C6H20N6O8Pt (P-1): theory against experiment

Volume: calculated: r²SCAN+rVV10 8.96 Å³/atom | experiment: 9.38 Å³/atom (100 K, diffraction)